Calculated properties

| compound | space group | method | result | lab value |
|---|---|---|---|---|
| MgV3O6 | P21 | r2SCAN+D3 | ΔH_f -2.7 eV atom⁻¹ | - |
| Ba3Re2O9 | R-3m | r2SCAN meta-GGA | ΔH_f -2.5 eV atom⁻¹ | - |
| CoF3 | C2/c | HSE06 hybrid DFT | atomic volume 13 Å^3/atom | CoF3 (R-3c): volume = 12.09 Å³/atom (diffraction) |
| RbNiWCl6 | P-6m2, no. 187 | r2SCAN+U+rVV10 | atomic volume 28 Å^3/atom | - |
| TiIBr2 | C2/m, no. 12 | r2SCAN+U+rVV10 | maximum local magnetic moment 0.89 μ_B; μ_0M_s 0.00 T; energy of the lowest non-ferromagnetic order relative to the ferromagnetic state -1 meV per magnetic atom | - |
| Na2Te | Fm-3m, no. 225 | r2SCAN meta-GGA | ρ 2.99 g/cm3; formation energy with respect to competing phases -217 meV atom⁻¹; energy of cohesion 2.60 eV atom⁻¹ | density = 2.9 g/cm³, cohesive energy = 2.52 eV per atom (heats of formation) |
| Na3As | P63/mmc, no. 194 | HSE06 hybrid DFT | calculated band gap 0.7 eV | - |
| ZrFe4P2 | P42/mnm | r2SCAN+rVV10 | maximum local magnetic moment 2.44 μ_B; μ_0M_s 1.21 T; modulus of the electron spin polarization P(E_F) 42 %; energy of the lowest non-ferromagnetic order relative to the ferromagnetic state 41 meV per magnetic atom | - |
| Pr6O8(O2) | P1, no. 1 | r2SCAN meta-GGA | ρ 6.63 g/cm3; formation energy with respect to competing phases 55 meV atom⁻¹ | - |
| Y2Zr4CN2 | P-3m1, no. 164 | rev-vdW-DF2 | calculated band gap 0.0 eV | - |
| LiScSi | F-43m, no. 216 | HSE06 hybrid DFT | calculated band gap 1.1 eV | - |
| Ni3Pt5Zn2 | Cmmm, no. 65 | r2SCAN meta-GGA | ΔH_f -0.3 eV atom⁻¹ | - |
| CrVMoO7 | P-1, no. 2 | a test of r2SCAN+U's magnetic order (no splitting calculated) | average altermagnetic splitting ⟨ΔE⟩ from HSE06 0.000 eV | - |
| MnIrGe | P63/mmc | r2SCAN meta-GGA | atomic volume 15 Å^3/atom | - |
| KVO2 | I-42d, no. 122 | DFT (PBE) | atomic volume 16 Å^3/atom | - |
| TiAl3-type Pd3In | I4/mmm, no. 139 | DFT (PBE) | calculated band gap 0.0 eV | - |